{"compound": "Ni3AuSn2Sb", "space_group": "Cm", "method": "DFT-HSE06", "remark": "doubtful: it includes the strain energy of another functional's geometry", "enthalpy of formation [eV per atom]": -0.20}
{"compound": "ZrTa2Fe3", "space_group": "P4/mmm", "system": "↑↓↑↓ spin stacking of (100) planes", "method": "DFT-r2SCAN", "electronic density of states near the Fermi level (within about 0.4 eV) [states/eV per atom]": 0.731, "maximum spin magnetic moment on a single atom [μB]": 1.568, "ΔE relative to the FM-initialized calculation [meV per Fe atom]": -2.60}
{"compound": "UCu2Si2", "space_group": "P4/nmm", "observed": "UCu2Si2 (I4/mmm): band gap = 0 eV (a metal, no gap)", "method": "AM05", "theoretical electronic band gap [eV]": 0.00}
{"compound": "La4PtO8", "space_group": "Cmmm", "system": "at a pressure of 1.5 GPa", "method": "DFT-r2SCAN", "remark": "doubtful", "directional harmonic mean hole mass ⟨1/m_h*⟩⁻¹ [mₑ]": 8.882}
{"compound": "Mg8Pt4Pd2ZnIn", "space_group": "P2/m", "method": "DFT-HSE06", "theoretical electronic band gap [eV]": 0.00}
{"compound": "KO", "space_group": "Cmce", "method": "DFT-HSE06", "theoretical smallest direct gap [eV]": 4.111, "directional harmonic mean hole mass ⟨1/m_h*⟩⁻¹ [mₑ]": 4.004}
{"compound": "Sn2BiInSe2S3", "space_group": "Cm", "method": "DFT-PBEsol", "remark": "doubtful: the gap is so narrow that the bands may be crossed or inverted", "theoretical electronic band gap [eV]": 0.06}
{"compound": "Ba3CaRu2S9", "space_group": "P-3m1", "method": "MACE-MPA-0 (machine-learned potential)", "cell volume per atom [Å³/atom]": 24.4}